InAl7N5AsP2 [Pm] by AM05 → V/N 14.4 Å³ per atom
V2PdAuS4 [P-3m1] by DFT (r2SCAN) → calculated bandgap 0.00 eV
Cu3Sn [P6_3/mmc], ε_biax = +2% in the (0001) plane, all other strains zero by hybrid DFT (HSE06) (remark: without LO-TO splitting) → top zone-centre optical mode 191 cm-1
Al2ZrO5 [Cmcm], -1% isotropic strain within the (001) plane by rigid-ion Morse (force field) → V/N 11.1 Å³ per atom
Mg2STe [R3m], +4.5% shear deformation between [1-100] and [0001] by hybrid DFT (HSE06) → calculated bandgap 2.31 eV
In2Ga2Sb3As [P3m1], -3% isotropic strain within the (0001) plane by r2SCAN+rVV10 → average DOS within approximately ±0.2 eV of the Fermi level 0.065 states/eV per atom
Ba2NiAgN [P4/mmm] by SOGGA → lowest zone-centre optic mode frequency (negative when imaginary) 34.33 cm-1
Ti2Ta4CN5 [P3m1] by PET-OMat-S (machine-learned potential) → C44 125.7 GPa, Poisson's ratio from the Hill-averaged bulk and shear moduli 0.251, polycrystalline P-wave velocity 6.710 km s⁻¹, S-wave velocity of the polycrystalline material 3.869 km s⁻¹, Debye temperature ΘD from the average sound velocity 580.2 K
Al3InS6 [Cm], +1% isotropic strain within the (001) plane by DFT (PBEsol) (remark: without LO-TO splitting) → top zone-centre optical mode 509 cm-1
WRuAl2 [Cmcm] by DFT (r2SCAN) → lowest zone-centre optic mode frequency (negative when imaginary) -44.82 cm-1
ZnC4H4O4 [C2] by DFT (r2SCAN) → V/N 10.5 Å³ per atom; vs experiment: volume 10.35 Å³/atom (293 K, diffraction)
orthorhombic lanthanum indate, -2.25% uniaxial deformation along [100], cell otherwise fixed by DFT (r2SCAN) → energy relative to the unstrained structure 5.580 meV/atom, tension-positive uniaxial stress -5.725 GPa
Cu3TaS2Te2 [Cmm2], 4 GPa by DFT (r2SCAN) → lowest zone-centre optic mode frequency (negative when imaginary) 67.16 cm-1, mean clamped-ion dielectric constant 8.104, static refractive index n(0) averaged over directions 2.847
LiBa2CuP2 [P-6m2] by PET-MAD-S 1.6+D3(BJ) (machine-learned potential) → V/N 23.7 Å³ per atom
ZrSb2O6F2 [P-3m1] by rVV10 → lowest zone-centre optic mode frequency (negative when imaginary) -42.02 cm-1
La4Se3OAt4 [Cm] by HSE06+D3(BJ) → lowest zone-centre optic mode frequency (negative when imaginary) -89.47 cm-1
YLuCo2C2 [Fmmm] by rev-vdW-DF2 (remark: doubtful: it includes the strain energy of another functional's geometry) → mixing energy relative to YCoC and LuCoC in the P42/mmc structure 3.518 meV/atom
AgAl4Si [I4_1/amd] by SevenNet-0 (machine-learned potential) → shear modulus (VRH average) 7.41 GPa, Hill Young's modulus EH 21.59 GPa, C11 85.96 GPa, C12 81.79 GPa, C13 78.89 GPa, C33 98.86 GPa
BeHg3Te4 [P-4m2] by N12 → heat of formation -0.12 eV atom⁻¹
BiCuSeO [P4/nmm] by PET-OMAD-S (machine-learned potential) → average lattice thermal conductivity at room temperature 1.502 W m-1 K-1, phonon thermal conductivity perpendicular to the c-axis at room temperature 1.955 W m-1 K-1, phonon thermal conductivity along the c-axis at room temperature 0.598 W m-1 K-1, average lattice thermal conductivity of the isotopically pure crystal at room temperature 1.504 W m-1 K-1; vs experiment: thermal conductivity 0.52 W/(m K) (298 K, lattice part, undoped, electronic part subtracted via Wiedemann-Franz), thermal conductivity 0.9 W/(m K) (298 K, lattice part), thermal conductivity 0.9 W/(m K) (298 K, undoped, total)
Te2As2S [R-3m] by PET-MAD-S 1.6+D3(BJ) (machine-learned potential) → shear modulus (VRH average) 19.51 GPa, Hill Young's modulus EH 48.56 GPa, C11 82.55 GPa, C12 23.76 GPa, C13 15.53 GPa, C33 35.90 GPa
2H-niobium diselenide by optB88-vdW → heat of formation -0.87 eV atom⁻¹
H2AlCl5 [P1] by rVV10 → calculated bandgap 4.90 eV
SrZrSi2O7 [Cmcm] by DFT-LDA (remark: doubtful: it includes the strain energy of another functional's geometry) → heat of formation -3.33 eV atom⁻¹
zincblende cadmium sulphide by DFT (PBEsol) (remark: doubtful) → mean clamped-ion dielectric constant 6.422, static refractive index n(0) averaged over directions 2.534; vs experiment: electronic permittivity 5.27 (zincblende), refractive index 2.5 (hawleyite, at 589 nm)
cadmium indium telluride [I4/m] by DFT (PBEsol) (remark: without LO-TO splitting) → top zone-centre optical mode 186 cm-1; vs experiment: CdIn2Te4 (I-42m): highest zone-centre phonon 169 cm⁻¹ (infrared reflectivity)
Pt3Ni2Au [P4/mmm], at 10 GPa by hybrid DFT (HSE06) → calculated bandgap 0.00 eV
RbK2P [Fm-3m] by DFT (PBEsol) → bulk modulus B 17 GPa
fluorite titanium dioxide [Fm-3m] by hybrid DFT (HSE06) → lowest zone-centre optic mode frequency (negative when imaginary) 107.3 cm-1
GeCu2O4 [Fddd] by DFT (PBEsol) (remark: doubtful: it relaxed to a cell whose proportions differ from the given one's by over 8%) → V/N 11.0 Å³ per atom
CsRbH4P2 [Pm] by DFT (PBEsol) → heat of formation -0.29 eV atom⁻¹
Ti4NbCo3 [P4/mmm] by PET-OMat-S (machine-learned potential) (remark: without LO-TO splitting) → top zone-centre optical mode 299 cm-1